Calculated properties

DFT (r2SCAN) gives the (11-20) hexagonal Zr6PtSb2 surface (space group P-62m) a surface energy of 1.64 J m-2. r²SCAN+rVV10 predicts that triclinic KSn(SO4)F (space group P-1) has a calculated density of 3.58 g/cc, a signed distance to the hull of all other phases (positive above) of 71 meV atom⁻¹ and an E_coh of 4.39 eV/atom. r²SCAN+D4 predicts that rhombohedral Y2N (space group R-3m) has a calculated density of 5.06 g/cc, a signed distance to the hull of all other phases (positive above) of 87 meV atom⁻¹ and a DOS at the Fermi level of 0.34 per eV per atom. r²SCAN+rVV10 predicts that the (110) surface of ZrNbN2 (space group P4/mmm) has a surface energy of 1.68 J m-2. DFT (r2SCAN) predicts that the (001) tetragonal VNi6Ge surface (space group P4/mmm) has a surface energy of 2.09 J m-2. DFT (r2SCAN) predicts that hexagonal HfMn6GaGe5 (space group P6mm) has a magnetization M of 0.00 μB per atom. DFT (r2SCAN) gives CuIn5Se4S4 (space group F-43m) a heat of formation of -0.67 eV/atom. DFT (r2SCAN) gives tetragonal Ti5Si2Sb (space group I4/mcm) a compression modulus of 138 GPa. hybrid DFT (HSE06) gives rhombohedral BaSrBiSbO6 (space group R3) a calculated Eg of 3.11 eV. DFT (r2SCAN) gives trigonal BaAg2SnS4 (space group P3_121) a calculated density of 4.77 g/cc, a signed distance to the hull of all other phases (positive above) of 13 meV atom⁻¹ and an E_coh of 3.76 eV/atom. As measured, BaAg2SnS4 (orthorhombic, I222) has a density of 4.99 g/cm³ (single crystal, X-ray density). hybrid DFT (HSE06) gives tetragonal Ga2SiTe (space group I-42d) a magnetization M of 0.00 μB per atom. r²SCAN+rVV10 predicts that a (110) slab of tetragonal thallium gallium ditelluride (TlGaTe2) (space group I4/mcm) has a surface energy of 0.31 J m-2. r²SCAN+rVV10 predicts that monoclinic CdGa4Sb4Se (space group Cm) has an interband spacing to the next-higher band at the electron band edge of 1.43 eV, a smallest energy separation to the next band among states near the valence band maximum of 0.04 eV, an effective hole mass mh* along the direction of smallest mass of 0.10 m0, an effective hole mass mh* along the direction of largest mass of 1.48 m0, an absolute VBM offset between spin channels of 0.00 eV and a vertical energy spacing from the valence band edge to the next band below of 0.13 eV. DFT (r2SCAN) predicts that tetragonal TbCu2Ga2 (space group P4/nmm) has a shear modulus μ of 42 GPa and a Young modulus of 110 GPa. DFT (r2SCAN) predicts that monoclinic dibismuth trisulfate (Bi2(SO4)3) (space group C2/c) has a magnetization M of 0.00 μB per atom. r²SCAN+U predicts that a (130) slab of orthorhombic trinickel bis(arsenate) (remark: with the H2O split) has an energy of adsorption of H2O at a metal or metalloid ion site of -2.39 eV. r²SCAN+rVV10 predicts that triclinic Hg8Zn3CoTe12 (space group P1) has a heat of formation of -0.23 eV/atom. hybrid DFT (HSE06) gives triclinic ordered Zr0.75Ti0.25O2 (space group P-1) a volume per atom of 11.3 Å3/atom. r²SCAN+rVV10 gives monoclinic PbS3 (space group P2_1/m) a calculated density of 4.95 g/cc, a signed distance to the hull of all other phases (positive above) of 84 meV atom⁻¹ and an E_coh of 3.33 eV/atom. DFT (r2SCAN) predicts that Heusler Co2TiSi has a calculated Eg of 0.00 eV. DFT (r2SCAN) predicts that orthorhombic CrWO4 (space group Cmmm) has a compression modulus of 245 GPa. DFT (r2SCAN) predicts that orthorhombic Pt15TcSe16 (space group Fmmm) has a calculated density of 10.22 g/cc, a signed distance to the hull of all other phases (positive above) of 85 meV atom⁻¹ and an E_coh of 4.45 eV/atom. DFT (r2SCAN) predicts that Cr3Ir (space group Pm-3n) has a volume per atom of 13.1 Å3/atom. As measured, it has a volume of 12.85 Å³/atom (diffraction). r²SCAN, against HSE06's band edges gives interstitial Au in Fe3Al2Si3 (space group P-1) a position of the defect's donor level below E_CBM of 0.54 eV and a depth ΔE of the deepest defect level from the closer of Ec and Ev of 0.46 eV.